Computed values

[PBEsol+D3(BJ)] Hg2ZnSe3 (space group C2), Zn-site Al, with 25% aluminum: computed max. energy gap near E_F = 0.380 eV, computed E_gap (HOMO-LUMO) = 0.000 eV
[DFT (LDA)] calcium molybdenum oxide (space group I41/a), Mo-site Ta, with 25% tantalum: computed max. energy gap near E_F = 3.149 eV, computed E_gap (HOMO-LUMO) = 0.000 eV [measured: undoped CaMoO4 (tetragonal scheelite, I41/a): band gap = 3.79 eV (powder, UV-vis diffuse reflectance)]
[DFT-r2SCAN] TaNbO5 (space group P2/m), Ta-site Zr, 1 in every 4 substituted: computed max. energy gap near E_F = 2.553 eV, computed E_gap (HOMO-LUMO) = 0.000 eV
[HSE06@PBE] CdZnW2O8 (space group P2), neutral H at an interstitial site, cell size N_atoms = 24: computed max. energy gap near E_F = 3.283 eV, computed E_gap (HOMO-LUMO) = 1.283 eV, total magnetization of the cell = 1 μB, largest local spin magnetic moment μ_spin = 0.637 μB
[r2SCAN0] CdHgBe3Se5 (space group Imm2): computed max. energy gap near E_F = 3.096 eV, computed E_gap (HOMO-LUMO) = 3.096 eV
[AM05] LiAgGa2Te4 (space group I-4): computed max. energy gap near E_F = 1.098 eV, computed E_gap (HOMO-LUMO) = 1.098 eV
[DFT-HSE06] Ge3Si11 (space group Cm), Ge-site Sn (site 2 of 3), 1 in every 6 substituted (remark: doubtful: the k-points may have missed a band edge, or a crossing of bands): computed max. energy gap near E_F = 1.086 eV, computed E_gap (HOMO-LUMO) = 1.086 eV
[HSE06@PBE] LaYTa2O8 (space group C2), neutral Ta vacancy (site 1 of 2), cell size N_atoms = 24: computed max. energy gap near E_F = 3.422 eV, computed E_gap (HOMO-LUMO) = 2.173 eV, total magnetization of the cell = 1 μB, largest local spin magnetic moment μ_spin = 0.271 μB
[HSE06@PBE] MoSSe (space group P3m1), neutral Se vacancy (site 2 of 4), cell size N_atoms = 36: computed max. energy gap near E_F = 0.806 eV, computed E_gap (HOMO-LUMO) = 0.806 eV [measured: MoSSe (P3m1): optical gap = 1.78 eV (film, 1 layer, 0 K, photoluminescence of the neutral exciton)]
[HSE06@PBE] KBBF (KBe2BO3F2), B-site Ge, 1 in every 4 substituted: computed max. energy gap near E_F = 3.488 eV, computed E_gap (HOMO-LUMO) = 2.271 eV, total magnetization of the cell = 1 μB, largest local spin magnetic moment μ_spin = 0.200 μB [measured: undoped KBe2BO3F2 (R32): optical gap = 8.43 eV (UV absorption edge)]
[DFT (LDA)] MgPb2S2Se (space group C2/m): computed max. energy gap near E_F = 0.368 eV, computed E_gap (HOMO-LUMO) = 0.368 eV
[r2SCAN+D3(BJ)] Zn4S3Se (space group Amm2), neutral Zn vacancy (next to 2 S and 2 Se), cell size N_atoms = 48: computed max. energy gap near E_F = 2.333 eV, computed E_gap (HOMO-LUMO) = 0.000 eV
[HSE06@PBE] Ga4AlP2As3 (space group Cm), As-site Sb (site 2 of 3), 1 in every 9 substituted: computed max. energy gap near E_F = 1.551 eV, computed E_gap (HOMO-LUMO) = 1.551 eV
[PBEsol0] Hf2ZrSe6 (space group P-3m1): computed max. energy gap near E_F = 1.382 eV, computed E_gap (HOMO-LUMO) = 1.382 eV
[HSE06@PBE] Sr2HfO4 (space group P42/ncm), neutral O vacancy (site 3 of 3), cell size N_atoms = 28: computed max. energy gap near E_F = 2.870 eV, computed E_gap (HOMO-LUMO) = 1.642 eV
[DFT-PBE] Lu3GaO6 (space group R-3): computed max. energy gap near E_F = 3.846 eV, computed E_gap (HOMO-LUMO) = 3.846 eV
[DFT-HSE06] Hf2ZrS2Se4, two-dimensional (2D) nanosheet: computed max. energy gap near E_F = 1.401 eV, computed E_gap (HOMO-LUMO) = 1.401 eV
[LAK] BN (space group Cmc21), neutral H interstitial, under +1.6% of biaxial strain in the (11-20) plane, 32-atom cell: computed max. energy gap near E_F = 2.885 eV, computed E_gap (HOMO-LUMO) = 1.902 eV [measured: undoped BN (phase not stated): band gap = 5.9 eV (298 K)]
[HSE06@PBE] aluminium arsenide (space group Imm2), at a (110) biaxial strain of -1.6%: computed max. energy gap near E_F = 1.852 eV, computed E_gap (HOMO-LUMO) = 1.852 eV [measured: unstrained AlAs (phase not stated): band gap = 2.24 eV (4 K)]
[DFT (LDA)] Rb3TaO8 (space group I-42m), O-site F (site 1 of 2), 1 in every 16 substituted: computed max. energy gap near E_F = 2.663 eV, computed E_gap (HOMO-LUMO) = 0.462 eV
[optB86b-vdW] orthorhombic perovskite barium metatitanate: computed max. energy gap near E_F = 2.346 eV, computed E_gap (HOMO-LUMO) = 2.346 eV [measured: BaTiO3 (P4mm): band gap = 3.2 eV (undoped)]
[HSE06@PBE] In3GaO6 (space group R3): computed max. energy gap near E_F = 2.600 eV, computed E_gap (HOMO-LUMO) = 2.600 eV
[PBE0@PBE] BeCdSeS (space group Pmm2): computed max. energy gap near E_F = 3.207 eV, computed E_gap (HOMO-LUMO) = 3.207 eV
[DFT-PBEsol] SnSi5C6 (space group P3m1), neutral Si vacancy (site 3 of 5), cell size N_atoms = 36 (remark: doubtful: the moment doesn't fit the electron count, so bands are partly filled on this k-mesh): computed max. energy gap near E_F = 0.830 eV, computed E_gap (HOMO-LUMO) = 0.000 eV